DFT results

monoclinic Pd4Os3 (space group C2/m, no. 12), fixed Fe3Pd4 cell by GGA-PBEsol → compression modulus 376 GPa
Pd2AuSn (space group P4/mmm) by GGA-PBEsol → average DOS within approximately ±0.2 eV of the Fermi level 0.661 states/eV per atom, VRH shear modulus G 22.11 GPa, Hill Young's modulus EH 63.44 GPa, c11 186.7 GPa, c12 157.5 GPa, c13 147.7 GPa
Hg3Mg3SSe5 (space group P3m1) by r²SCAN → lowest Γ-point phonon frequency excluding acoustic modes (imaginary reported as negative) 17.78 1/cm
tetragonal Ag4Nb3 (space group I4/mmm, no. 139) by GGA-PBEsol → average DOS within approximately ±0.2 eV of the Fermi level 0.652 states/eV per atom
trigonal Sn3Hf2S6Se4 (space group P3m1, no. 156), P = 2 GPa by r²SCANh → calculated direct band gap 2.026 eV
Ag3AlGa2S6 (space group P31c), +0.8% uniaxial strain along [11-20] by B1WC → calculated direct band gap 2.272 eV
monoclinic ordered RbTe0.75Se0.25 (space group Pm, no. 6) by GGA-PBEsol → formation energy per atom -0.8 eV atom⁻¹
orthorhombic PtCo (space group Pmma, no. 51), P = 20 GPa by GGA-PBEsol → net spin moment 1.1 Bohr magnetons per atom [experiment: PtCo (CuAu type, P4/mmm) at ambient pressure: saturation moment per atom = 1 μB (0 K, ordered state)]
zinc-blende HgSe by r²SCAN (remark: without LO-TO splitting) → top zone-centre optical mode 115 1/cm [experiment: highest zone-centre phonon = 133 cm⁻¹ (90 K, Raman scattering)]
orthorhombic AuGe4 (space group Ccce, no. 68), ε_biax = -1.2% in the (010) plane by GGA-PBEsol → average DOS within approximately ±0.2 eV of the Fermi level 0.392 states/eV per atom, ΔE vs. the undeformed cell 2.386 meV per atom, mean in-plane stress (negative in compression) -1.510 GPa
hexagonal Ni3LuSi2 (space group P6/mmm, no. 191), ε_biax = +1% in the (0001) plane by r²SCAN → perpendicular strain ε⊥ along the (0001) normal -0.602 %
tetragonal Ni2PtMnW2 (space group P4mm, no. 99), +1.6% biaxial strain in (100), no Poisson relaxation by GGA-PBEsol → average DOS within approximately ±0.4 eV of the Fermi level 0.922 states/eV per atom, largest local magnetic moment (spin contribution) 2.856 μ_B, ΔE vs. the undeformed cell 11.85 meV per atom, mean in-plane stress (negative in compression) 8.709 GPa